When CsNa2RhCl6 (space group R-3) (at 4 GPa) is calculated with PBEsol, the volume is 24 Å³ per atom.

When ordered Mg₀.₅Cd₀.₅S (space group P4̄m2) (biaxially strained by -3.6% in the (001) plane) is calculated with PBEsol, the strain energy is 10.23 meV per atom and the mean in-plane stress (negative in compression) is -1.972 GPa.

When vanadium tungsten germanide (VWGe₄) (space group C2/m) is calculated with PBEsol, the volume is 15 Å³ per atom.

We ran MACE-MPA-0 (machine-learned potential) on NiRhAl₂ intermetallic (space group I4̄m2) and found that its formation energy per atom is -0.7 eV atom⁻¹.

We ran PET-OMat-S (machine-learned potential) on Ga₃AlAsP₃ (space group Pmm2) and found that its formation energy per atom is -0.4 eV atom⁻¹.

We ran TASK on Cd₂SnSe₃S (space group Cm) and found that its harmonic mean of the directional hole effective masses is 0.606 m₀.

When lanthanum yttrium aluminum nitride (LaY₂AlN) (space group P4/mmm) is calculated with PBEsol, the D_calc is 5.246 g/cm3, the average nearest-neighbor distance ⟨dNN⟩ is 2.601 Å, the lattice parameter a is 4.762 Å, the c is 4.992 Å, the average distance from La to its 2 nearest neighbors is 2.496 Å and the average distance from Y to its 2 nearest neighbors is 2.381 Å.

When γ-iron disilicide (biaxially strained by +2.4% in the (001) plane) is calculated with PBEsol, the volume is 13 Å³ per atom. When unstrained FeSi2 (P4/mmm) is measured, the volume is 12.47 Å³/atom (diffraction).

We ran r2SCAN+rVV10 on W2S3Te (space group Imm2) and found that its lattice parameter a is 3.254 Å, its unit cell dimension b is 26.72 Å, its c is 5.596 Å, its D_calc is 8.075 g/cm3, its average nearest-neighbor distance ⟨dNN⟩ is 2.456 Å and its average distance from S to its 3 nearest neighbors is 2.413 Å.

We ran LDA on VMn2 (space group C2/m) (remark: doubtful) and found that its density of states N(E) averaged over approximately EF ± 0.2 eV is 1.483 states/eV per atom, its DOS spin polarization near EF is 44.77 % and its max. atomic spin moment ms is 1.462 Bohr magnetons.

We ran PET-MAD-S 1.6 (machine-learned potential) on Cu₂HgGeTeS₂Se (space group Cm) and found that its formation energy per atom is -0.3 eV atom⁻¹.

When ordered Ga₀.₅Al₀.₅N (space group R3̄m) (under +3% shear between [0001] and [11̄00]) is calculated with r²SCAN, the calculated band gap Eg is 2.8 eV.

We ran PBEsol+D3(BJ) on Cs₆Au₄BrCl (space group I4/mmm) and found that its calculated band gap Eg is 1.6 eV.

We ran AM05 on manganese platinum bismuth antimonide (Mn₄Pt₄BiSb₃) (space group P4̄3m) and found that its magnetization M is 1.3 μ_B/atom.

When Li₆OTe₂ (space group P3̄m1) is calculated with PBEsol, the average ε∞ is 6.076, the direction-averaged lattice contribution to the thermal conductivity at 300 K is 2.090 W/m·K, the phonon thermal conductivity perpendicular to the c-axis at 300 K is 1.927 W/m·K, the lattice thermal conductivity κL along c at 300 K is 2.417 W/m·K, the κl,avg (300 K, no isotope scattering) is 2.116 W/m·K and the n∞ (orientational average) is 2.465.

We ran r²SCAN on In2ZrF6 (space group C2/m) (+2% uniaxial strain along [100], other dimensions held) (remark: without LO-TO splitting) and found that its highest optical phonon frequency at Γ is 578 cm-1.

We ran PET-OMat-S (machine-learned potential) on HfSc₃Ta₄Ga₄ intermetallic (space group I4mm) and found that its volume is 19 Å³ per atom.

When cesium rubidium lithium iodide (CsRbLi₂I₄) (space group Imm2) (biaxially strained by +2% in the (100) plane) is calculated with HSE06, the calculated minimum direct band gap is 4.624 eV.

When rubidium silver telluride (Rb₃AgTe) (space group P6₃/m) is calculated with revTPSS, the calculated band gap Eg is 0.0 eV.

When Ga₄Cd intermetallic (space group C2/m) is calculated with OFR2 (remark: doubtful: it relaxed to a cell whose proportions differ from the given one's by over 8%), the calculated band gap Eg is 0.0 eV.

When Ag2GeMoN4 (space group I-4) is calculated with DD-r2SCANH, the calculated band gap Eg is 1.7 eV.

We ran PBEsol on NaCl-type strontium oxide (pressure: 8 GPa) (remark: doubtful) and found that its harmonic mean of the directional hole effective masses is 0.778 m₀.

We ran PBEsol on CdHgZn₂Te₂Se₂ (space group P2) and found that its transverse acoustic velocity vT in polycrystalline form is 1.722 km s⁻¹ and its elastic-constant Debye temperature TD is 189.3 K.

We ran PET-MAD-S 1.6 (machine-learned potential) on chalcopyrite zinc tin nitride (biaxially strained by -0.5% in the (001) plane) (remark: without LO-TO splitting) and found that its highest optical phonon frequency at Γ is 658 cm-1.

When Al₃PAs₂ (space group I4̄m2) is calculated with PET-OMat-S+D3(BJ) (machine-learned potential), the formation energy per atom is -0.5 eV atom⁻¹.

We ran r²SCAN on ordered Hf₀.₅Ti₀.₅Al₂ (space group F4̄3m) (remark: doubtful) and found that its λ is 0.057 and its average distance an electron travels between collisions at 300 K is 34.37 nm.

We ran AM05 on Hf2InN (space group R3m) (remark: doubtful: it includes the strain energy of another functional's geometry) and found that its formation energy per atom is -1.2 eV atom⁻¹.

We ran BLYP on La₂Ru₃Pt intermetallic (space group R3̄m) (remark: doubtful: it includes the strain energy of another functional's geometry) and found that its formation energy per atom is -0.4 eV atom⁻¹.

When lanthanum zinc arsenide (LaZnAs) (space group P6₃/mmc) is calculated with optB88-vdW, the volume is 23 Å³ per atom.

When white P (space group P-1) (at 0.5 GPa) is calculated with rVV10 (remark: without LO-TO splitting), the highest optical phonon frequency at Γ is 582 cm-1. In experiments on P (orthorhombic A17 black phosphorus, Cmce) at ambient pressure, the highest zone-centre phonon is 467 cm⁻¹ (Raman).

When B2 iron monoaluminide is calculated with WC+SOC, the density of states N(E) averaged over approximately EF ± 0.2 eV is 1.103 states/eV per atom, the ⟨vF⟩ is 3.061 10⁵ m/s and the max. atomic spin moment ms is 0.728 Bohr magnetons. Experimentally, it has an ordered moment of 0 μB (for Fe).

When Ca₂Pd₂In intermetallic (space group Immm) (in the unit cell of Ca₂Pd₂Ag) is calculated with r²SCAN, the calculated band gap Eg is 0.0 eV.